Computed values

compound & symmetry & expt. & theory & result \\
\hline
HfRh$_{2}$Sn & I4/mmm, no. 139 & - & r²SCAN & reflectance at 450 nm 54 %; reflectance at 550 nm 54 %; reflectance at 633 nm 49 %; reflectance at 650 nm 49 % \\
AcNiSn$_{2}$ & Cmcm, no. 63 & - & r²SCAN & interband imaginary permittivity ε″ at 0.5 eV 37; interband imaginary permittivity ε″ at 0.75 eV 23; interband imaginary permittivity ε″ at 1 eV 20; interband imaginary permittivity ε″ at 1.25 eV 20; interband imaginary permittivity ε″ at 1.5 eV 20; interband imaginary permittivity ε″ at 2 eV 17 \\
PtZn$_{4}$ & Im-3m, no. 229 & - & r²SCAN & Fermi-level density of states g(E$_{F}$) in the presence of SOC 0.11 per eV per atom; cohesive energy per atom with spin-orbit coupling (SOC) 2.50 eV atom⁻¹ \\
C7H13N3O3 & P21 & - & r²SCAN+rVV10 & m$_{e}$*[010] 1.5 m_0; effective electron mass in the a direction 2.7 m_0; effective mass of electrons along the ab-plane normal 27 m_0 \\
SrNi2GeP & I4mm & - & r²SCAN & real relative permittivity (n² − k²) at 633 nm -5.4; imaginary part of the relative permittivity at 633 nm 13 \\
CmP3O9 & C2221 & - & r²SCAN shifted to the HSE06 gap & static refractive index n(0) 1.61; optical dielectric constant 2.58; RI at 589 nm 1.62; long-wavelength Δn 0.026; optical anisotropy Δn (589 nm) 0.027; Abbe's number 89 \\
NiAuS2 & P63/mmc & - & r²SCAN & volume 18 Å³/atom \\
V2Co2Zn & P4/mbm & - & r²SCAN & abs(C$_{Q}$) for Co 28.1 MHz; maximum cobalt nuclear quadrupole resonance (NQR) frequency 5.98 MHz; Zn-site V$_{zz}$ 4.54 ×10²¹ V/m²; Zn quadrupolar asymmetry parameter η$_{Q}$ 0.00; abs(C$_{Q}$) for Zn 13.4 MHz; maximum zinc nuclear quadrupole resonance (NQR) frequency 4.01 MHz \\
SrIr3Si2 & Imma & - & r²SCAN & position of the reflectivity dip 560 nm; R at the reflectance dip 37 % \\
FeO$_{7}$P$_{2}$ & Cc, no. 9 & - & r²SCAN+U & Fe-site V$_{zz}$ 4.46 ×10²¹ V/m²; Fe quadrupolar asymmetry parameter η$_{Q}$ 0.64 \\
Nb$_{3}$Se$_{6}$Ti & P6$_{3}$22, no. 182 & - & r²SCAN & formation energy per atom -1.2 eV atom⁻¹ \\
Fe$_{2}$Sn$_{3}$Ti$_{3}$ & P-62m, no. 189 & - & r²SCAN & formation energy per atom -0.2 eV atom⁻¹ \\
C$_{19}$Sc$_{15}$ & P4/mnc, no. 128 & - & r²SCAN & Sc 3d contribution to N(E$_{F}$) in states per eV per Sc atom 0.45; C 2p contribution to N(E$_{F}$) in states per eV per C atom 0.12 \\
Au$_{2}$Si$_{2}$Ti$_{5}$ & Cmce, no. 64 & - & r²SCAN & reflectance at 450 nm 51 %; reflectance at 550 nm 51 %; reflectance at 633 nm 55 %; reflectance at 650 nm 57 % \\
Ir2Cu2Zn3 & P-1 & - & r²SCAN & mean Bader charge on iridium atoms -0.75 e; mean Bader charge on copper atoms 0.09 e; mean Bader charge on zinc atoms 0.44 e \\
Ca3Fe6Sn2O16 & Pm & - & HSE06 & calculated minimum direct band gap 2.50 eV; calculated band-gap energy (incl. SOC) 2.50 eV \\
CaRhRuO6 & P-31c & - & HSE06 & calculated band gap 1.2 eV \\
MoRhW & I4mm, no. 107 & - & r²SCAN & reflectance at 450 nm 63 %; reflectance at 550 nm 62 %; reflectance at 633 nm 64 %; reflectance at 650 nm 64 % \\
C$_{8}$H$_{8}$N$_{2}$S$_{2}$ & P2$_{1}$/c, no. 14 & - & r²SCAN+rVV10 & C 2p PDOS per atom integrated over occupied states 2.7; barycentre of the filled part of the C 2p band referenced to the valence band edge E$_{v}$ -5.37 eV; H 1s PDOS per atom integrated over occupied states 0.6; barycentre of the filled part of the H 1s band referenced to the valence band edge E$_{v}$ -7.02 eV; N 2p PDOS per atom integrated over occupied states 4.0; barycentre of the filled part of the N 2p band referenced to the valence band edge E$_{v}$ -6.32 eV \\
BaIr$_{2}$Zn$_{2}$ & I4/mmm, no. 139 & - & r²SCAN & absorption cross section per particle volume (C$_{abs}$/V) for a small sphere immersed in water, 400 to 700 nm 12 μm²/μm³; absorption cross section per particle volume (C$_{abs}$/V) for a small sphere immersed in water, 700 to 1350 nm 2.7 μm²/μm³ \\
Ge$_{2}$Sr$_{3}$Zn$_{3}$ & Cmcm, no. 63 & - & r²SCAN & interband imaginary permittivity ε″ at 0.5 eV 24; interband imaginary permittivity ε″ at 0.75 eV 23; interband imaginary permittivity ε″ at 1 eV 17; interband imaginary permittivity ε″ at 1.25 eV 20; interband imaginary permittivity ε″ at 1.5 eV 16; interband imaginary permittivity ε″ at 2 eV 17 \\
Au$_{3}$Cs$_{4}$ & I-43d, no. 220 & - & r²SCAN & Cs-site V$_{zz}$ -2.65 ×10²¹ V/m²; Cs quadrupolar asymmetry parameter η$_{Q}$ 0.00; abs(C$_{Q}$) for Cs 0.220 MHz; maximum cesium nuclear quadrupole resonance (NQR) frequency 0.047 MHz \\
GaSb$_{3}$Sr$_{3}$ & P2$_{1}$/c, no. 14 & volume 33.64 Å³/atom (diffraction) & r²SCAN+rVV10 & volume 34 Å³/atom \\
Ca$_{4}$PtZn$_{3}$ & Pmm2, no. 25 & - & r²SCAN & Pt 5d PDOS per atom integrated over occupied states 9.5; centre of gravity of the occupied Pt 5d states with respect to the Fermi energy -3.11 eV; Zn 3d PDOS per atom integrated over occupied states 10; centre of gravity of the occupied Zn 3d states with respect to the Fermi energy -7.39 eV \\